Relaxed structures from a DFT study of Zn on Si's site in ZrSiO4 (I41/amd)

They can include metastable forms and reference structures, such as a clean host or a free molecule. Learned potentials proposed many of the starting structures, and made any amorphous part.

A periodic cell (O64Si15ZnZr16, charge -2), relaxed in r2SCAN with forces of up to 0.12 eV/Å left:
96
Lattice="6.6226 -6.6226 5.988 6.6226 6.6226 5.988 -6.6226 -6.6226 5.988" pbc="T T T"
O -1.225 -1.633 2.676
O 1.226 -1.631 2.677
Si 0 -1.646 3.733
Zr 3.269 1.655 3.803
O 3.311 -2.876 4.175
O 3.332 -0.446 4.171
O 0.001 -2.882 4.795
O -0.001 -0.463 4.842
Zr 0.001 -4.968 5.24
Si 3.312 -1.656 5.239
O -4.506 -4.969 5.64
O 4.506 -4.967 5.64
O -2.087 -4.967 5.684
O 2.086 -4.968 5.684
O 4.549 1.655 5.694
O 2.104 1.657 5.788
O 2.092 -1.657 6.305
O 4.522 -1.638 6.309
Si -3.322 -4.968 6.747
Si 3.322 -4.968 6.747
Zr 0.001 -1.658 6.722
Zr 6.623 -1.695 6.676
Zr 6.623 5.012 6.679
Si 3.351 1.655 6.787
O 6.62 -6.286 6.924
O 6.623 -3.643 6.919
O 0 -6.182 7.147
O 0.001 -3.753 7.147
O 6.623 0.435 7.174
O 6.624 2.878 7.175
O -3.333 -6.194 7.803
O 3.334 -6.194 7.804
O -3.338 -3.743 7.804
O 3.336 -3.743 7.804
O 3.361 0.427 7.845
O 3.362 2.882 7.847
Zr -3.324 -8.266 8.235
Zr 3.325 -8.266 8.232
Si 0 -4.968 8.233
Zn 6.624 -4.958 8.234
Zr 3.325 -1.669 8.234
Si 6.623 1.656 8.234
O -1.226 -8.229 8.62
O 1.228 -8.228 8.621
O -1.227 -1.705 8.622
O 1.228 -1.705 8.622
O 5.397 -1.679 8.664
O 7.848 -1.679 8.663
O -1.221 -4.967 9.293
O 1.221 -4.967 9.293
O 5.409 1.655 9.321
O 7.838 1.655 9.321
O 5.302 -4.973 9.546
O 7.944 -4.978 9.546
Si 0 -8.239 9.681
Si 0.001 -1.695 9.682
Si 6.623 -1.667 9.72
Zr 3.313 1.655 9.746
Zr 9.933 1.655 9.747
Zr 3.354 -4.968 9.79
O 3.312 -9.499 10.163
O 3.294 -7.069 10.159
O 3.294 -2.867 10.159
O 9.951 -2.867 10.158
O 3.313 -0.436 10.163
O 9.934 -0.437 10.163
O 0 -9.485 10.679
O 0.001 -0.448 10.68
O 0 -7.04 10.774
O 0 -2.893 10.774
O 6.624 -2.853 10.825
O 6.623 -0.432 10.784
Zr 0 -11.589 11.229
Si 3.312 -8.279 11.228
Zr 0 -4.966 11.229
Zr 6.624 -4.969 11.226
Si 3.312 -1.656 11.228
Si 9.934 -1.657 11.228
O 2.074 -4.968 11.681
O 4.519 -4.968 11.776
O 2.101 -8.26 12.297
O 4.531 -8.281 12.294
O 2.102 -1.673 12.297
O 4.532 -1.657 12.293
O 8.715 -1.656 12.293
O 11.145 -1.674 12.297
Zr 6.624 -1.656 12.708
Si 3.272 -4.968 12.774
O 6.623 -6.205 13.173
O 6.623 -3.729 13.173
O 3.261 -6.195 13.834
O 3.262 -3.741 13.834
Zr 3.298 -8.292 14.223
Si 6.623 -4.967 14.222
O 5.385 -4.968 15.27
O 7.861 -4.967 15.271

A periodic cell (O64Si15ZnZr16, atomic moments summing to 1.8 μB), relaxed in r2SCAN with forces of up to 0.19 eV/Å left:
96
Lattice="6.6226 -6.6226 5.988 6.6226 6.6226 5.988 -6.6226 -6.6226 5.988" pbc="T T T"
O -1.217 -1.629 2.662
O 1.218 -1.627 2.663
Si 0 -1.642 3.736
Zr 3.332 1.655 3.77
O 3.308 -2.873 4.167
O 3.321 -0.434 4.174
O 0 -2.873 4.8
O -0.002 -0.442 4.829
Zr 0 -4.968 5.24
Si 3.312 -1.656 5.239
O -4.528 -4.966 5.653
O -2.095 -4.967 5.679
O 2.095 -4.968 5.679
O 4.527 -4.967 5.652
O 2.103 1.657 5.742
O 4.548 1.656 5.675
O 2.095 -1.659 6.312
O 4.533 -1.649 6.307
Si -3.325 -4.967 6.744
Si 3.325 -4.967 6.744
Zr 0 -1.664 6.729
Zr 6.623 -1.633 6.709
Zr 6.623 4.949 6.709
Si 3.345 1.656 6.767
O 6.623 -6.235 6.949
O 6.619 -3.697 6.951
O 0 -6.184 7.147
O 0 -3.751 7.147
O 6.623 0.441 7.171
O 6.624 2.872 7.173
O -3.335 -6.185 7.816
O 3.338 -6.185 7.818
O -3.34 -3.751 7.818
O 3.339 -3.75 7.817
O 3.352 0.43 7.829
O 3.353 2.88 7.83
Zr -3.316 -8.273 8.236
Zr 3.317 -8.273 8.233
Si 0.001 -4.968 8.222
Zn 6.623 -4.964 8.234
Zr 3.317 -1.661 8.235
Si 6.623 1.656 8.245
O -1.224 -8.239 8.638
O 1.225 -8.238 8.638
O -1.225 -1.697 8.639
O 1.225 -1.696 8.638
O 7.84 -1.682 8.649
O 5.405 -1.682 8.65
O -1.214 -4.967 9.296
O 1.215 -4.967 9.296
O 5.407 1.655 9.321
O 7.839 1.655 9.321
O 5.354 -4.969 9.518
O 7.892 -4.982 9.517
Si 0 -8.246 9.701
Si 0 -1.689 9.701
Si 6.623 -1.67 9.724
Zr 3.319 1.655 9.739
Zr 9.928 1.655 9.739
Zr 3.291 -4.967 9.758
O 3.315 -9.495 10.155
O 3.305 -7.057 10.161
O 3.304 -2.878 10.161
O 9.941 -2.878 10.161
O 3.314 -0.439 10.156
O 9.932 -0.439 10.155
O 0.001 -9.488 10.727
O 0 -0.446 10.726
O 0 -7.042 10.793
O 0.001 -2.892 10.793
O 6.625 -2.874 10.813
O 6.622 -0.441 10.789
Zr -0.001 -11.59 11.17
Si 3.311 -8.279 11.228
Zr 0.001 -4.967 11.229
Si 3.311 -1.657 11.228
Si 9.935 -1.657 11.228
Zr 6.624 -4.968 11.285
O 2.076 -4.967 11.663
O 4.522 -4.968 11.73
O 2.09 -8.271 12.294
O 4.528 -8.283 12.301
O 2.091 -1.663 12.296
O 4.529 -1.655 12.3
O 8.718 -1.653 12.3
O 11.156 -1.663 12.295
Zr 6.624 -1.65 12.717
Si 3.279 -4.967 12.755
O 6.623 -6.202 13.172
O 6.623 -3.733 13.171
O 3.271 -6.193 13.817
O 3.271 -3.743 13.818
Zr 3.306 -8.285 14.223
Si 6.623 -4.967 14.222
O 5.388 -4.968 15.271
O 7.858 -4.968 15.272

A periodic cell (O64Si15ZnZr16, charge -1, atomic moments summing to 0.9 μB), relaxed in r2SCAN with forces of up to 0.17 eV/Å left:
96
Lattice="6.6226 -6.6226 5.988 6.6226 6.6226 5.988 -6.6226 -6.6226 5.988" pbc="T T T"
O -1.211 -1.622 2.661
O 1.227 -1.638 2.678
Si 0.001 -1.644 3.738
Zr 3.297 1.646 3.782
O 3.315 -2.879 4.175
O 3.337 -0.447 4.168
O -0.002 -2.88 4.798
O -0.027 -0.454 4.839
Zr 0 -4.967 5.237
Si 3.311 -1.657 5.241
O 4.515 -4.994 5.641
O -4.514 -4.941 5.642
O -2.088 -4.965 5.683
O 2.088 -4.97 5.682
O 4.547 1.654 5.682
O 2.103 1.669 5.755
O 2.088 -1.654 6.304
O 4.523 -1.633 6.312
Si -3.324 -4.969 6.742
Si 3.324 -4.967 6.742
Zr -0.007 -1.655 6.723
Zr 6.614 -1.67 6.697
Zr 6.634 4.981 6.698
Si 3.343 1.66 6.771
O 6.719 -6.258 6.938
O 6.528 -3.676 6.939
O 0.004 -6.183 7.149
O -0.002 -3.751 7.149
O 6.616 0.437 7.172
O 6.63 2.874 7.173
O -3.328 -6.194 7.803
O 3.346 -6.179 7.819
O -3.346 -3.756 7.819
O 3.328 -3.742 7.803
O 3.347 0.436 7.835
O 3.359 2.884 7.835
Zr -3.315 -8.277 8.23
Zr 3.326 -8.267 8.236
Si 0 -4.967 8.228
Zn 6.623 -4.968 8.234
Zr 3.315 -1.66 8.233
Si 6.623 1.656 8.241
O -1.218 -8.242 8.632
O 1.23 -8.229 8.632
O -1.229 -1.705 8.632
O 1.219 -1.692 8.632
O 7.835 -1.69 8.649
O 5.397 -1.673 8.665
O -1.219 -4.974 9.295
O 1.22 -4.961 9.295
O 5.405 1.657 9.318
O 7.84 1.652 9.318
O 7.914 -5.065 9.529
O 5.332 -4.871 9.529
Si 0.006 -8.247 9.696
Si -0.005 -1.688 9.695
Si 6.623 -1.668 9.727
Zr 9.933 1.649 9.743
Zr 3.312 1.661 9.745
Zr 3.326 -4.957 9.771
O 3.319 -9.489 10.153
O 3.306 -7.055 10.162
O 3.288 -2.866 10.155
O 9.939 -2.879 10.161
O 3.309 -0.433 10.164
O 9.927 -0.447 10.153
O 0.014 -9.488 10.713
O -0.014 -0.448 10.713
O -0.001 -7.043 10.786
O 0.001 -2.891 10.786
O 6.651 -2.86 10.826
O 6.626 -0.432 10.786
Zr 0.001 -11.591 11.202
Si 3.308 -8.275 11.228
Zr 0 -4.966 11.227
Si 3.313 -1.656 11.228
Si 9.938 -1.66 11.228
Zr 6.622 -4.968 11.255
O 2.076 -4.966 11.67
O 4.52 -4.981 11.743
O 2.088 -8.274 12.293
O 4.521 -8.287 12.302
O 2.101 -1.68 12.299
O 4.536 -1.659 12.292
O 11.157 -1.662 12.294
O 8.725 -1.648 12.303
Zr 6.628 -1.655 12.709
Si 3.28 -4.973 12.76
O 6.622 -6.2 13.17
O 6.625 -3.734 13.171
O 3.263 -6.197 13.823
O 3.276 -3.749 13.824
Zr 3.299 -8.291 14.221
Si 6.623 -4.967 14.222
O 5.39 -4.968 15.274
O 7.856 -4.966 15.274

A periodic cell (O168Si41ZnZr42, charge -2), relaxed in r2SCAN:
252
Lattice="-13.2452 0 5.988 -6.6226 -13.2452 0 3.3113 3.3113 14.9701" pbc="T T T"
O -4.514 -8.25 0.309
Si -3.309 -4.966 0.748
O -6.624 -12.91 0.935
O -6.623 -10.269 0.935
O -9.923 -12.818 1.82
O -3.307 -6.185 1.821
O -3.314 -3.747 1.819
Zn -6.628 -11.589 2.243
Si -6.621 -4.966 2.241
Zr -3.294 -1.642 2.245
O -7.848 -8.288 2.67
O -5.396 -8.286 2.67
O -5.397 -1.656 2.668
O -1.225 -1.646 2.67
O -12.044 -11.59 3.328
O -7.84 -4.962 3.317
O -5.402 -4.961 3.316
O -7.946 -11.589 3.554
Si -6.621 -8.283 3.73
Zr -9.931 -4.972 3.738
Zr -3.311 -4.966 3.733
Si -6.613 -1.656 3.743
Zr -9.891 -11.59 3.81
O -9.961 -9.481 4.183
O -9.929 -7.048 4.178
O -3.314 -7.044 4.176
O -9.919 -2.882 4.155
O -3.308 -2.887 4.175
O -3.338 -0.453 4.181
O -13.245 -9.496 4.818
O -6.622 -9.464 4.844
O -13.24 -7.059 4.815
O -6.622 -7.048 4.798
O -6.615 -2.877 4.812
O -0.001 -0.467 4.843
O -6.621 -0.44 4.819
Zr -13.245 -11.59 5.236
Zr -6.628 -11.589 5.227
Si -9.941 -8.267 5.25
Zr -6.623 -4.969 5.232
Si -9.922 -1.663 5.23
Si -3.318 -1.667 5.246
Zr -13.243 -4.967 5.251
O -17.745 -11.589 5.635
O -15.328 -11.588 5.679
O -11.182 -11.587 5.706
O -11.149 -4.967 5.663
O -8.712 -4.962 5.665
O -4.533 -4.966 5.663
O -2.089 -4.965 5.664
O -8.732 -11.586 5.788
O -15.326 -8.279 6.304
O -11.158 -8.265 6.326
O -8.724 -8.271 6.327
O -4.521 -8.271 6.325
O -11.137 -1.684 6.296
O -8.704 -1.655 6.303
O -4.536 -1.669 6.323
O -2.102 -1.661 6.323
Si -16.561 -11.588 6.747
Zr -13.249 -8.284 6.742
Zr -6.624 -8.286 6.729
Si -9.932 -4.96 6.737
Si -3.311 -4.966 6.73
Zr -6.627 -1.652 6.739
Zr -13.244 -1.608 6.673
Si -9.976 -11.585 6.789
O -13.246 -10.368 7.17
O -6.631 -10.353 7.184
O -13.244 -6.201 7.168
O -6.63 -6.188 7.152
O -13.245 -3.766 7.153
O -6.629 -3.747 7.157
O -6.624 0.433 7.17
O -0.007 0.422 7.184
O -16.569 -10.362 7.808
O -9.935 -6.18 7.811
O -3.308 -6.183 7.805
O -9.929 -3.744 7.812
O -3.314 -3.748 7.804
O -9.945 0.431 7.807
O -9.984 -10.361 7.857
O -3.362 0.435 7.854
Si -13.252 -11.59 8.242
Si -6.629 -11.588 8.229
Zr -16.57 -8.291 8.234
Zr -9.938 -8.273 8.245
Zr -3.31 -8.277 8.244
Si -13.246 -4.97 8.229
Si -6.63 -4.97 8.223
Zr -9.949 -1.638 8.232
Zr -3.316 -1.65 8.24
O -14.468 -8.275 8.66
O -12.027 -8.275 8.67
O -7.848 -8.272 8.664
O -5.401 -8.274 8.663
O -7.847 -1.66 8.655
O -5.408 -1.659 8.664
O -1.224 -1.659 8.659
O -12.018 -1.645 8.658
O -14.456 -11.589 9.318
O -12.029 -11.588 9.316
O -14.464 -4.973 9.306
O -12.026 -4.975 9.306
O -7.845 -4.97 9.301
O -5.407 -4.971 9.288
O -1.226 1.656 9.309
O 1.22 1.657 9.296
O -18.552 -11.59 9.54
Zr -9.945 -11.585 9.75
Si -13.253 -8.275 9.734
Si -6.624 -8.277 9.73
Zr -9.938 -4.959 9.727
Zr -3.31 -4.957 9.711
Si -6.632 -1.655 9.73
Si 0 -1.657 9.724
Si -13.244 -1.649 9.718
Zr -16.609 -11.588 9.793
O -3.312 -2.863 10.143
O -16.532 -9.48 10.171
O -9.928 -9.491 10.174
O -9.932 -7.052 10.161
O -3.31 -7.052 10.151
O -9.937 -2.886 10.164
O -9.907 -0.451 10.169
O -3.309 -0.431 10.169
O -13.245 -9.49 10.812
O -6.626 -9.5 10.798
O -13.25 -7.056 10.806
O -6.626 -7.054 10.798
O -13.244 -2.885 10.785
O -6.633 -2.877 10.798
O -6.624 -0.441 10.807
O -0.003 -0.438 10.796
Zr -13.254 -11.589 11.217
Si -16.55 -8.265 11.236
Si -9.929 -8.268 11.238
Si -3.311 -8.272 11.231
Zr -13.245 -4.961 11.221
Zr -6.625 -4.966 11.218
Si -9.928 -1.665 11.234
Si -3.31 -1.655 11.23
Zr -0.002 1.654 11.216
O -8.717 -4.968 11.65
O -4.535 -4.913 11.604
O -2.086 -4.914 11.604
O -15.31 -11.589 11.691
O -11.155 -4.971 11.653
O -4.532 1.658 11.659
O -2.094 1.656 11.658
O -17.765 -11.589 11.774
O -15.332 -8.263 12.312
O -11.152 -8.269 12.305
O -8.711 -8.269 12.31
O -4.547 -8.271 12.276
O -11.144 -1.661 12.311
O -8.709 -1.668 12.31
O -4.533 -1.656 12.296
O -2.087 -1.657 12.296
Zr -13.242 -8.276 12.728
Zr -6.613 -8.277 12.733
Si -9.934 -4.971 12.724
Si -3.31 -4.926 12.671
Zr -6.62 -1.656 12.724
Zr 0.002 -1.657 12.72
Zr -13.245 -1.645 12.714
Si -3.312 1.655 12.731
Si -9.897 1.655 12.77
O -6.625 -10.379 13.136
O -13.235 -6.185 13.146
O -6.627 -6.178 13.136
O -13.238 -3.744 13.14
O -6.633 -3.744 13.138
O -0.009 0.431 13.136
O -13.231 -10.366 13.153
O -6.61 0.433 13.152
O -3.311 -6.17 13.671
O -16.504 -10.366 13.836
O -9.934 -10.367 13.798
O -9.935 -6.19 13.796
O -9.933 -3.754 13.797
O -3.309 -3.72 13.755
O -9.882 0.429 13.836
O -3.311 0.434 13.798
Zr -9.928 -8.279 14.23
Zr -3.31 -8.277 14.232
Si -13.236 -4.962 14.213
Si -6.632 -4.962 14.214
Zr -9.93 -1.665 14.228
Zr -3.309 -1.662 14.232
Si -0.008 1.649 14.212
Si -6.607 1.656 14.219
O -14.461 -8.272 14.649
O -12.024 -8.276 14.648
O -5.435 -8.278 14.617
O -12.022 -1.66 14.647
O -7.838 -1.668 14.649
O -5.403 -1.658 14.642
O -1.215 -1.649 14.642
O -7.852 -8.279 14.665
O -14.46 -4.964 15.276
O -12.02 -4.964 15.29
O -7.852 -4.972 15.284
O -5.418 -4.941 15.279
O 1.206 1.628 15.278
O -7.822 1.655 15.293
O -5.389 1.655 15.293
O -1.228 1.659 15.283
Si -13.242 -8.277 15.722
Si -6.617 -8.279 15.731
Zr -9.927 -4.974 15.722
Zr -3.31 -5.015 15.653
Si -6.618 -1.665 15.719
Zr -9.923 1.646 15.718
Zr -3.302 1.657 15.724
O -9.942 -9.497 16.146
O -9.943 -7.061 16.146
O -9.932 -2.887 16.144
O -3.309 -2.857 16.133
O -9.933 -0.457 16.143
O -3.31 -0.423 16.149
O -16.557 -9.498 16.152
O -13.243 -9.502 16.786
O -13.243 -7.052 16.785
O -6.613 -7.053 16.791
O -13.24 -2.876 16.784
O -6.621 -2.88 16.794
O -6.613 -0.442 16.785
Si -9.939 -8.279 17.225
Zr -13.239 -4.966 17.207
Zr -6.606 -4.984 17.217
Si -9.932 -1.671 17.219
Zr -6.612 1.652 17.207
O -11.147 -4.967 17.64
O -8.711 -4.966 17.639
O -11.156 1.601 17.599
O -8.706 1.6 17.6
O -4.522 1.657 17.642
O -15.321 -8.272 18.264
O -11.169 -8.278 18.287
O -11.155 -1.67 18.285
O -8.709 -1.669 18.286
Zr -13.252 -8.278 18.722
Si -9.927 -4.967 18.714
Si -9.932 1.613 18.666
O -13.24 -6.176 19.124
O -13.233 -3.743 19.125
O -6.618 2.864 19.124
O -9.933 0.405 19.747
O -9.932 2.86 19.661
Si -13.234 -4.96 20.202
O -12.027 -1.662 20.63

A periodic cell (O168Si41ZnZr42, atomic moments summing to 1.8 μB), relaxed in r2SCAN:
252
Lattice="-13.2452 0 5.988 -6.6226 -13.2452 0 3.3113 3.3113 14.9701" pbc="T T T"
O -4.53 -8.266 0.314
Si -3.31 -4.967 0.748
O -6.623 -12.865 0.954
O -6.626 -10.311 0.954
O -9.913 -12.806 1.833
O -3.314 -6.187 1.82
O -3.308 -3.746 1.821
Zn -6.629 -11.582 2.244
Si -6.621 -4.955 2.245
Zr -3.304 -1.652 2.246
O -7.839 -8.3 2.657
O -5.406 -8.3 2.657
O -5.398 -1.65 2.673
O -1.216 -1.636 2.661
O -12.045 -11.59 3.323
O -7.841 -4.962 3.317
O -5.401 -4.96 3.316
O -7.901 -11.594 3.536
Si -6.623 -8.292 3.734
Zr -9.933 -4.969 3.742
Zr -3.311 -4.966 3.74
Si -6.618 -1.655 3.744
Zr -9.967 -11.591 3.78
O -9.945 -9.498 4.177
O -9.927 -7.06 4.168
O -3.319 -7.058 4.166
O -9.926 -2.878 4.164
O -3.304 -2.875 4.167
O -3.323 -0.437 4.177
O -13.25 -9.505 4.816
O -6.623 -9.495 4.826
O -13.245 -7.068 4.814
O -6.623 -7.064 4.801
O -6.62 -2.876 4.814
O -6.626 -0.436 4.818
O -0.002 -0.444 4.832
Zr -13.264 -11.593 5.248
Si -9.935 -8.276 5.245
Zr -13.245 -4.984 5.238
Zr -6.623 -4.971 5.234
Si -9.931 -1.657 5.235
Si -3.312 -1.659 5.245
Zr -6.625 -11.593 5.303
O -17.777 -11.586 5.65
O -15.348 -11.59 5.678
O -11.178 -11.588 5.68
O -8.733 -11.587 5.741
O -11.154 -4.971 5.664
O -8.715 -4.967 5.664
O -4.532 -4.964 5.66
O -2.091 -4.963 5.66
O -15.338 -8.287 6.312
O -11.156 -8.274 6.316
O -8.717 -8.278 6.318
O -4.529 -8.279 6.315
O -11.152 -1.669 6.304
O -4.533 -1.661 6.315
O -2.094 -1.655 6.318
O -8.714 -1.649 6.312
Si -16.576 -11.589 6.744
Zr -13.246 -8.287 6.739
Zr -6.624 -8.279 6.738
Si -9.934 -4.966 6.736
Si -3.312 -4.964 6.731
Zr -13.243 -1.686 6.707
Zr -6.624 -1.657 6.738
Si -9.97 -11.586 6.769
O -13.248 -10.373 7.168
O -6.626 -10.363 7.188
O -13.247 -6.201 7.162
O -6.627 -6.188 7.153
O -13.244 -3.766 7.161
O -6.629 -3.749 7.156
O -6.625 0.433 7.168
O -0.002 0.429 7.19
O -16.584 -10.373 7.821
O -9.967 -10.364 7.836
O -9.935 -6.184 7.81
O -3.31 -6.183 7.801
O -9.936 -3.745 7.808
O -3.313 -3.745 7.805
O -9.959 0.439 7.819
O -3.344 0.436 7.834
Si -13.239 -11.593 8.239
Zr -16.562 -8.282 8.233
Zr -9.935 -8.275 8.24
Zr -3.311 -8.276 8.232
Si -13.245 -4.981 8.234
Si -6.627 -4.969 8.227
Zr -9.938 -1.652 8.233
Zr -3.312 -1.651 8.237
Si 0 1.657 8.251
O -12.028 -1.634 8.649
O -14.469 -8.283 8.66
O -12.028 -8.278 8.662
O -7.845 -8.273 8.66
O -5.403 -8.273 8.657
O -7.846 -1.655 8.658
O -5.407 -1.658 8.659
O -1.219 -1.659 8.66
O -14.456 -11.591 9.311
O -12.024 -11.59 9.316
O -14.466 -4.976 9.304
O -12.026 -4.975 9.306
O -7.845 -4.967 9.301
O -5.407 -4.968 9.294
O -1.222 1.656 9.317
O 1.226 1.657 9.311
O -18.596 -11.601 9.523
Zr -9.933 -11.585 9.744
Si -13.249 -8.28 9.733
Si -6.623 -8.277 9.73
Zr -9.935 -4.964 9.73
Zr -3.311 -4.959 9.715
Si -6.626 -1.654 9.73
Si 0.001 -1.655 9.731
Si -13.244 -1.645 9.726
Zr -16.532 -11.591 9.764
O -3.312 -7.051 10.142
O -3.313 -2.865 10.146
O -16.548 -9.497 10.162
O -9.931 -9.492 10.166
O -9.934 -7.054 10.159
O -9.941 -2.875 10.155
O -9.921 -0.438 10.163
O -3.309 -0.431 10.161
O -13.244 -9.497 10.807
O -6.626 -9.497 10.802
O -13.248 -7.058 10.803
O -6.627 -7.056 10.8
O -13.244 -2.873 10.791
O -6.628 -2.874 10.801
O -6.622 -0.435 10.804
O 0.001 -0.436 10.803
Si -16.556 -8.275 11.229
Si -9.932 -8.271 11.233
Si -3.315 -8.273 11.207
Zr -13.245 -4.965 11.223
Zr -6.623 -4.966 11.22
Si -9.932 -1.658 11.232
Si -3.31 -1.652 11.227
Zr -6.611 1.656 11.232
Zr 0.004 1.656 11.227
O -8.715 -4.964 11.649
O -4.534 -4.929 11.623
O -2.088 -4.93 11.623
O 2.093 1.621 11.635
O -17.762 -11.59 11.725
O -15.317 -11.592 11.664
O -11.153 -4.965 11.652
O -4.525 1.661 11.659
O -2.087 1.661 11.659
O -15.336 -8.272 12.3
O -11.152 -8.272 12.304
O -8.713 -8.271 12.306
O -4.54 -8.273 12.271
O -11.151 -1.656 12.306
O -8.712 -1.661 12.303
O -2.09 -1.651 12.298
O -4.53 -1.649 12.298
Zr -13.244 -8.277 12.726
Zr -6.624 -8.277 12.722
Si -9.933 -4.966 12.723
Si -3.311 -4.929 12.688
Zr -13.245 -1.656 12.727
Zr -6.621 -1.656 12.725
Zr 0.002 -1.656 12.722
Si -3.304 1.664 12.73
Si -9.9 1.655 12.753
O -6.618 -10.371 13.146
O -13.239 -6.184 13.144
O -6.622 -6.184 13.142
O -13.241 -3.746 13.143
O -6.626 -3.746 13.145
O -0.002 0.435 13.148
O -13.233 -10.369 13.152
O -6.61 0.436 13.152
O -3.312 -6.166 13.716
O -16.522 -10.367 13.816
O -9.928 -10.362 13.8
O -9.931 -6.186 13.796
O -9.93 -3.749 13.797
O -3.31 -3.724 13.781
O -9.9 0.431 13.818
O -3.306 0.443 13.799
Zr -9.931 -8.274 14.227
Zr -3.314 -8.273 14.156
Si -13.24 -4.966 14.216
Si -6.624 -4.966 14.216
Zr -9.931 -1.66 14.226
Zr -3.309 -1.64 14.219
Si -6.612 1.656 14.223
Si 0.002 1.655 14.219
O -14.463 -8.274 14.643
O -12.023 -8.276 14.646
O -5.409 -8.275 14.633
O -12.023 -1.66 14.648
O -7.837 -1.663 14.647
O -5.398 -1.655 14.646
O -1.218 -1.651 14.646
O -7.839 -8.277 14.66
O -14.461 -4.964 15.283
O -12.022 -4.965 15.29
O -7.84 -4.974 15.293
O -5.403 -4.956 15.284
O 1.222 1.643 15.288
O -7.828 1.654 15.297
O -5.393 1.656 15.296
O -1.215 1.664 15.295
Si -13.245 -8.277 15.716
Si -6.611 -8.278 15.727
Zr -9.931 -4.969 15.718
Zr -3.31 -4.935 15.679
Si -6.617 -1.66 15.719
Zr -9.925 1.649 15.72
Zr -3.305 1.663 15.722
O -16.557 -9.5 16.137
O -9.941 -9.495 16.148
O -9.942 -7.058 16.146
O -9.93 -2.884 16.143
O -3.31 -2.858 16.14
O -9.931 -0.448 16.142
O -3.308 -0.423 16.146
O -13.242 -9.498 16.787
O -13.244 -7.056 16.786
O -6.602 -7.062 16.803
O -13.242 -2.875 16.79
O -6.616 -2.88 16.791
O -6.617 -0.44 16.791
Si -9.948 -8.276 17.219
Zr -13.243 -4.966 17.209
Zr -6.617 -4.972 17.216
Si -9.932 -1.665 17.216
Zr -6.615 1.654 17.212
O -11.151 -4.971 17.638
O -8.711 -4.975 17.642
O -8.707 1.622 17.621
O -4.525 1.658 17.641
O -15.333 -8.274 18.258
O -11.168 -8.278 18.291
O -11.152 -1.667 18.288
O -8.711 -1.669 18.287
Zr -13.253 -8.278 18.709
Si -9.933 -4.976 18.711
Si -9.93 1.621 18.688
O -13.247 -6.185 19.131
O -13.238 -3.746 19.133
O -6.624 2.874 19.133
O -9.932 2.862 19.713
O -9.929 0.414 19.776
Si -13.242 -4.966 20.204
O -12.024 -1.66 20.634
